Task: estimate the optB88-vdW result for Li2GeS3 (Cc) (remark: doubtful).
Answer: hole conductivity effective mass (directional harmonic mean) 0.809 mₑ

Q: What does PBE give for InGaZnO4 (R3m) (+0.75% biaxial strain in the (0001) plane)?
A: The atomic volume is 12.2 Å^3/atom.

Q: What does r2SCAN give for SrPbSn2Se6 (P4/mmm) (on the lattice of BaPbSn2Se6)?
A: The average DOS within approximately ±0.2 eV of the Fermi level is 0.399 states/eV per atom.

Task: estimate the PBEsol result for CdNdPd (P-62m).
Answer: volumetric mass density 9.028 g/cm3, mean nearest-neighbour distance 2.892 Å, lattice parameter a 7.546 Å, lattice parameter c 4.062 Å and ⟨d⟩ from the Nd site to its 11 NNs 3.215 Å
Experimentally, CdNdPd (P-62m) has a = 7.648, c = 4.013 Å (powder X-ray diffraction).

Q: What does r2SCAN give for Al2PAs (P3m1)?
A: The hole conductivity effective mass (directional harmonic mean) is 0.355 mₑ.

Task: estimate the PBEsol result for InGa<sub>2</sub>AsSb<sub>2</sub> (Cm, monoclinic) (+0.8% uniaxial strain along [100]).
Answer: strain energy per atom 0.465 meV per atom and axial stress under uniaxial loading (tensile positive) 0.701 GPa

Task: estimate the PBE+U result for Rb<sub>3</sub>FeF<sub>5</sub> (P4/mbm, tetragonal).
Answer: magnetic moment per atom 0.44 μ_B/atom

Q: What does PBE+rVV10L give for L12 La3In (Pm-3m)?
A: The atomic volume is 32.0 Å^3/atom.
When La3In (Pm-3m) is measured, the volume is 32.88 Å³/atom (diffraction).